At the rVV10 level, Hg3Sb2AsP3 (P31m) shows a mean atomic volume of 28.4 Å³ per atom.
At the r2SCAN meta-GGA level, Ta3TiSi8 (C222) shows a mean atomic volume of 14.3 Å³ per atom.
At the r2SCAN meta-GGA level, Rb2KInBr4 (P2/m) shows a mean atomic volume of 38.9 Å³ per atom.
At the DFT (PBEsol) level, Pt3Ni2Ag (P4/mmm) shows a mean atomic volume of 13.8 Å³ per atom.
Experimentally, TiC (Fm-3m) has a volume of 10.13 Å³/atom (diffraction). According to TPSS, rock-salt titanium carbide has a mean atomic volume of 10.2 Å³ per atom.
At the HSE06 hybrid DFT level, MAX-phase Mn2GaC shows a mean atomic volume of 12.0 Å³ per atom.
At the r2SCAN meta-GGA level, La3Zn2Al (P4/mmm) shows a mean atomic volume of 26.9 Å³ per atom.
At the MACE-MPA-0 (machine-learned potential) level, TiNiCuAl (F-43m) (-1% biaxial strain in the (001) plane) shows a mean atomic volume of 13.1 Å³ per atom.